compound  space group  system  measured  functional  remark  result
ordered Al0.5Ga0.5N  #156  ordered P3m1 structure with 12% unlike-atom pairs  -  WC  doubtful: it includes the strain energy of another functional's geometry  E − E(P3m1 order, 25% unlike pairs) -0.302 meV/atom
Mg6MnAs2  #143  -  -  HSE06  doubtful: it includes the strain energy of another functional's geometry  E − E(P-62m order, 50% unlike pairs) 45.97 meV/atom
ordered Mg0.5Cd0.5Te  #123  -  -  HISS  -  N(E) within ~0.2 eV of EF 0.189 states/eV per atom; ⟨vF⟩ 3.469 10⁵ m/s; polycrystalline shear modulus in the Voigt-Reuss-Hill approximation 29.62 GPa; Young's modulus (Voigt–Reuss–Hill average) 75.21 GPa; single-crystal elastic constant C11 93.08 GPa; single-crystal elastic constant C12 34.84 GPa
HfNbS2Te2  #156  -  -  HSE03  -  computed electronic band gap 0.0 eV
ScTi2Mn3  #123  -  -  SevenNet-l3i5 (machine-learned potential)  -  compression modulus 125 GPa
Sc5GeS4  #87  -  -  PBEsol  -  N(E) within ~0.2 eV of EF 0.417 states/eV per atom
SC16 GaAs  Pa-3  +2.4% biaxial strain in the (001) plane  unstrained GaAs (F-43m): volume = 22.59 Å³/atom (diffraction)  GAM  -  cell volume per atom 24 Å^3/atom
Cs2PdO2  #71  -  -  LAK  -  mh* (harmonic average over directions) 1.575 mₑ
Mo4Nb  I4/m  -  -  r2SCAN  -  theoretical density 9.831 g/cc; mean nearest-neighbour distance 2.741 Å; length of lattice vector a 7.114 Å; cell length c 3.182 Å; ⟨d⟩ from the Nb site to its 8 NNs 2.773 Å
NiAuCuIn  P4222  -  -  PBEsol  -  cell volume per atom 15 Å^3/atom
Zn6STe5  #156  -1.5% equibiaxial strain in (10-10)  -  HSE06  -  computed electronic band gap 1.4 eV
Ca2ScAgS4  #10  +2.4% axial strain in the [100] direction  -  PBEsol  -  strain energy Es 3.200 meV/atom; uniaxial stress σ (positive in tension) 2.179 GPa